DFT results

compound	symmetry	functional	result	experimental value
pseudobrookite magnesium dititanate	-	HSE06	computed band gap 4.48 eV	band gap 3.4 eV (pseudobrookite)
Ag3Li3S6Sb2	P1, #1	r2SCAN+rVV10	magnetic moment 0.00 μB/atom	-
Ba2Cl2Cu3O4	I4/mmm, #139	r2SCAN	density 4.66 g/cm³; energy above competing phases -2 meV/atom; cohesive energy 4.48 eV/atom	-
FeSn2	I4/mcm	r2SCAN	formation energy 0.12 eV/atom	-
N8Si6Sr	Imm2, #44	PBE	magnetic moment 0.00 μB/atom	-
MnNi2Sb2V	I-42d, #122	r2SCAN+rVV10	largest atomic moment 3.94 μB; magnetisation 0.70 T; size of the spin polarisation at Fermi level 99 %; lead of parallel spins over the best other order 59 meV per magnetic atom	-
double perovskite In2MnNiO6	-	r2SCAN+U	largest atomic moment 2.74 μB; magnetisation 0.56 T; lead of parallel spins over the best other order 4 meV per magnetic atom	ordered moment 3 μB (for Mn, 1.5 K, neutron powder diffraction)
La6PdI10	P-1	r2SCAN+rVV10	formation energy -1.51 eV/atom	-